{"formula": "B3 C1 La2", "sg": "Imm2", "xc": "r²SCAN", "volume [Å3/atom]": 12.9}
{"formula": "Al4 As2 P1 Sb1", "sg": "Pmm2", "xc": "PBEsol", "longitudinal wave velocity of the polycrystalline aggregate [km/s]": 5.770, "transverse sound velocity v_t of the polycrystalline aggregate [km/s]": 3.232, "θ_D from the mean sound velocity [K]": 372.8}
{"formula": "B2 Y1", "sg": "I4/mmm", "xc": "PET-OMAD-S (machine-learned potential)", "lowest zone-center optical phonon frequency (negative if imaginary) [cm⁻¹]": 192.1}
{"formula": "Rh4 Ti1", "sg": "I4/mmm", "case": "using the CrRh4 cell parameters", "xc": "r²SCAN", "density of states within about 0.2 eV of the Fermi energy [states/eV per atom]": 1.109}
{"formula": "Al1 Ga4 P5", "sg": "I-4", "case": "using the Ga4AlAs5 cell parameters", "xc": "mTASK", "computed minimum direct energy gap [eV]": 2.676}
{"formula": "Cd1 O1 Sr1 Te1", "sg": "P6_3mc", "xc": "HISS", "K_0 [GPa]": 48}
{"formula": "HfZrRh2Sb2", "sg": "R3m", "xc": "PBEsol", "electron band mass [m₀]": 1.58}
{"formula": "Br2 Ca1 I2 Rb2", "sg": "I4/mmm", "xc": "HSE06", "highest phonon frequency at q = 0 for the cell used in the calculation [cm⁻¹]": 213.4}
{"formula": "Be1 O2", "sg": "Pa-3", "xc": "PBEsol", "volume [Å3/atom]": 6.5}
{"formula": "CaLaPdZn2", "sg": "Imm2", "case": "+2.4% biaxial strain in the (100) plane", "xc": "r²SCAN", "density of states within about 0.2 eV of the Fermi energy [states/eV per atom]": 0.676, "strain-induced change in total energy [meV per atom]": 7.577, "average in-plane normal stress (+ tensile, − compressive) [GPa]": 2.065}
{"formula": "Al5 In3", "sg": "Amm2", "xc": "rev-vdW-DF2", "remark": "doubtful: it includes the strain energy of another functional's geometry", "formation energy [eV/atom]": 0.16}
{"formula": "Mo2 Nb2 Rh1 Ta1", "sg": "I4mm", "case": "at p = 4 GPa", "xc": "HSE06", "computed bandgap energy [eV]": 0.00}
{"formula": "C5 Mo2 W3", "sg": "Amm2", "xc": "r²SCAN", "electron-phonon coupling constant λ": 0.167, "electron MFP at room temperature [nm]": 22.55}
{"formula": "Cd3 Mg2 S4 Se1", "sg": "Cm", "xc": "WC", "electron band mass [m₀]": 0.17}
{"formula": "Al2 C2 La3 Ti3", "sg": "Fmmm", "xc": "PET-MAD-S 1.6 (machine-learned potential)", "formation energy [eV/atom]": -0.22}
{"formula": "Al4 As1 Sb3", "sg": "R-3m", "case": "at p = 1.5 GPa", "xc": "r²SCAN", "density of states within about 0.2 eV of the Fermi energy [states/eV per atom]": 0.389}
{"formula": "Hf2 P6 Sc3 Zr1", "sg": "C2/m", "xc": "r2SCAN+D3(BJ)+SOC", "density of states within about 0.4 eV of the Fermi energy [states/eV per atom]": 0.339}
{"formula": "At6 F3 La1 Y2", "sg": "Cm", "xc": "HSE06+D3(BJ)", "hole effective mass (harmonic mean over directions) [m₀]": 0.445, "Hill shear modulus [GPa]": 17.40, "Hill-averaged Young's modulus [GPa]": 44.55, "highest phonon frequency at q = 0 for the cell used in the calculation [cm⁻¹]": 287.7, "mixing energy relative to LaFAt2 and YFAt2 in the R3m structure [meV per atom]": 4.714, "Poisson's ratio (Hill)": 0.280}
{"formula": "Cs1 H2 Rb1 Se2", "sg": "Pm", "xc": "r²SCAN", "lowest zone-center optical phonon frequency (negative if imaginary) [cm⁻¹]": 24.35, "relative permittivity ε_r (electronic contribution, averaged over directions)": 2.848, "isotropically averaged refractive index n(λ → ∞)": 1.688}
{"formula": "Cs1 Nd1 O2", "sg": "R-3m", "xc": "r2SCAN+SOC", "magnetic moment per atom [μB per atom]": 0.75}
{"formula": "Zn4HgS5", "sg": "R3m", "xc": "revTPSS", "computed bandgap energy [eV]": 1.01}
{"formula": "Ga1 Hf1 Zr1", "sg": "P4/nmm", "xc": "MACE-MPA-0 (machine-learned potential)", "formation energy [eV/atom]": -0.38}
{"formula": "MgTiRuIr", "sg": "F-43m", "xc": "HSE06", "density of states within about 0.2 eV of the Fermi energy [states/eV per atom]": 0.485, "mean Fermi speed [10⁵ m/s]": 6.149, "Hill shear modulus [GPa]": 97.68, "Hill-averaged Young's modulus [GPa]": 253.0, "c11 [GPa]": 346.5, "c12 [GPa]": 135.4}
{"formula": "Sc1 Zn2", "sg": "P-62m", "xc": "HSE06", "lowest zone-center optical phonon frequency (negative if imaginary) [cm⁻¹]": 111.6}
{"formula": "C15 TaCr2", "case": "biaxially strained by +0.75% in the (111) plane", "xc": "HSE06", "density of states within about 0.2 eV of the Fermi energy [states/eV per atom]": 0.530, "strain-induced change in total energy [meV per atom]": 1.822, "average in-plane normal stress (+ tensile, − compressive) [GPa]": 2.952}
{"formula": "In1 N4 Sc1 Y2", "sg": "Pmm2", "xc": "MACE-MPA-0+D3(BJ) (machine-learned potential)", "remark": "without LO-TO splitting", "top zone-centre optical mode [cm⁻¹]": 557}
{"formula": "Al4 Ga3 Sr1", "sg": "P4/mmm", "xc": "HSE06", "volume [Å3/atom]": 20.5}
{"formula": "Ni2 Ta1", "sg": "Fd-3m", "xc": "revTPSS", "volume [Å3/atom]": 12.5, "lab value": "Ni2 Ta1 (I4/mmm): volume 13.11 Å³/atom (diffraction)"}
{"formula": "Sc4AsSbPBi", "sg": "P2/m", "xc": "PET-MAD-S 1.6 (machine-learned potential)", "Hill shear modulus [GPa]": 50.27, "Hill-averaged Young's modulus [GPa]": 123.5, "highest phonon frequency at q = 0 for the cell used in the calculation [cm⁻¹]": 277.6, "mixing energy relative to Sc4AsSb2Bi and Sc4AsP2Bi in the P2/m structure [meV per atom]": 75.02, "Poisson's ratio (Hill)": 0.228, "longitudinal wave velocity of the polycrystalline aggregate [km/s]": 5.065}
{"formula": "Cl4 S3 Sc4 Se1", "sg": "Fmm2", "xc": "PET-OMat-S+D3(BJ) (machine-learned potential)", "volume [Å3/atom]": 23.1}
{"formula": "Ge4 Sn1", "sg": "R3m", "case": "-1.6% [0001] uniaxial strain", "xc": "r²SCAN", "lowest zone-center optical phonon frequency (negative if imaginary) [cm⁻¹]": 38.93}
{"formula": "In2GaN3", "sg": "P-3m1", "xc": "PET-OMAD-S (machine-learned potential)", "K_0 [GPa]": 181}